Eu2HgCd [I4/mmm, No. 139]
functional: PBE
atomic volume: 29.8 Å³/atom

tetradymite-type Bi2Te2Se
functional: PBE+D3(BJ)
atomic volume: 31.7 Å³/atom

rhombohedral CdSnO3
functional: MACE-MPA-0+D3(BJ) (machine-learned potential)
atomic volume: 13.2 Å³/atom

CaBi2 [Cmcm]
functional: PET-MAD-S 1.6 (machine-learned potential)
atomic volume: 31.3 Å³/atom
measured: volume 30.82 Å³/atom (diffraction)

Mg4AgAu3 [Im-3m, No. 229]
functional: PBE+D4
atomic volume: 17.7 Å³/atom

LuSc3Ga2Al2O12 [R3, No. 146]
functional: SevenNet-0 (machine-learned potential)
atomic volume: 10.7 Å³/atom

Cs2Te [Pnma, No. 62]
functional: PBEsol
atomic volume: 49.9 Å³/atom

CsAuI2Cl [I4/mmm, No. 139]
functional: PBEsol
atomic volume: 36.7 Å³/atom

Cs2GeCl6 [Fm-3m, No. 225]
functional: PET-MAD-S 1.6 (machine-learned potential)
atomic volume: 30.5 Å³/atom
measured: volume 29.56 Å³/atom (diffraction)

MnFe [P4/mmm, No. 123]
functional: SevenNet-0 (machine-learned potential)
atomic volume: 10.5 Å³/atom

Ag3PO4 [P-43n, No. 218]
functional: SevenNet-l3i5 (machine-learned potential)
atomic volume: 14.3 Å³/atom
measured: volume 13.68 Å³/atom (diffraction)

CuAu-type InGaP2
functional: LDA
atomic volume: 22.2 Å³/atom

FeNi2Pt [P4/mmm, No. 123]
functional: PET-OMat-S (machine-learned potential)
atomic volume: 12.4 Å³/atom

Mg3ZnTeSe3 [Imma, No. 74]
functional: r2SCAN
atomic volume: 21.7 Å³/atom

stishovite (SiO2)
functional: SevenNet-0 (machine-learned potential)
atomic volume: 8.0 Å³/atom
measured: volume 7.77 Å³/atom (300 K, diffraction)

BeTiB [P-6m2, No. 187]
functional: PET-OMAD-S (machine-learned potential)
atomic volume: 9.6 Å³/atom

InGaPAs [R3m, No. 160]
functional: PET-OMAD-S (machine-learned potential)
atomic volume: 24.1 Å³/atom

Na3LiCl4 [Pm-3m, No. 221]
functional: PBE+D3(BJ)
atomic volume: 20.4 Å³/atom

Hf2SnGeSi4O16 [P-4m2]
functional: PBE
atomic volume: 10.7 Å³/atom

SnGe3 [P3m1, No. 156]
functional: PBEsol
atomic volume: 25.7 Å³/atom

Sn3S2Se4 [C2/m, No. 12]
functional: PBE+D3(BJ)
atomic volume: 24.6 Å³/atom

Pd3Pb [Pm-3m, No. 221]
functional: PBE
atomic volume: 17.6 Å³/atom
measured: volume 16.16 Å³/atom (diffraction)

Hg3Zn2SeTe4 [R3m, No. 160]
functional: Stillinger-Weber (force field)
atomic volume: 30.2 Å³/atom

In3Se2S [Cm]
functional: PBE+D3(BJ)
atomic volume: 28.1 Å³/atom